DFT results

At the PET-MAD-S 1.6 (machine-learned potential) level, MoTiSiGe3 (C2, No. 5) (-1.5% (010) biaxial strain) (remark: without LO-TO splitting) shows a top zone-centre optical mode of 363 cm-1. At the MACE-MPA-0 (machine-learned potential) level, Sr2PtCo3 intermetallic (R-3m, No. 166) (remark: without LO-TO splitting) shows a top zone-centre optical mode of 167 cm-1. As measured, unstrained As2Te3 (alpha, monoclinic, C2/m) has a highest zone-centre phonon of 200 cm⁻¹ (powder, 300 K, Raman spectroscopy). At the HSE06+D3 level, alpha-diarsenic tritelluride (-2% (001) biaxial strain) (remark: without LO-TO splitting) shows a top zone-centre optical mode of 216 cm-1. According to r2SCAN meta-GGA, MgCd7SSe7 (P3m1, No. 156) ((0001) in-plane biaxial strain of -1.5%, no out-of-plane cell relaxation) (remark: without LO-TO splitting) has a top zone-centre optical mode of 317 cm-1. According to PET-OMat-S (machine-learned potential), BaSrBiAsO6 (R3) (remark: without LO-TO splitting) has a top zone-centre optical mode of 647 cm-1. According to r2SCAN meta-GGA, Mg2NBr (R-3m, No. 166) (remark: without LO-TO splitting) has a top zone-centre optical mode of 449 cm-1. According to DFT (PBEsol), ordered PbSe0.6Te0.4 (R3m, No. 160) (remark: without LO-TO splitting) has a top zone-centre optical mode of 159 cm-1. At the r2SCAN+rVV10 level, ordered SnS0.5Te0.5 (R-3m, No. 166) (at 2 gigapascals) (remark: without LO-TO splitting) shows a top zone-centre optical mode of 168 cm-1. According to r2SCAN meta-GGA, Sr2AsCl (R-3m, No. 166) (remark: without LO-TO splitting) has a top zone-centre optical mode of 169 cm-1. As measured, unstrained In2O3 (cubic bixbyite, Ia-3) has a highest zone-centre phonon of 628 cm⁻¹ (powder, 300 K, Raman scattering). At the DFT (PBEsol) level, In2O3 (R-3) (+0.75% shear strain between [11-20] and [1-100]) (remark: without LO-TO splitting) shows a top zone-centre optical mode of 588 cm-1. At the r2SCAN meta-GGA level, TlSbTeO6 (P312, No. 149) (+2% (0001) biaxial strain) (remark: without LO-TO splitting) shows a top zone-centre optical mode of 657 cm-1. Measurements on Sb (R-3m) find a highest zone-centre phonon of 150 cm⁻¹ (at room temperature, by Raman spectroscopy, on crystalline antimony of 99.999% purity). At the HSE12 level, rhombohedral Sb (R-3m) (+1% biaxial strain in the (11-20) plane, other dimensions held) (remark: without LO-TO splitting) shows a top zone-centre optical mode of 173 cm-1.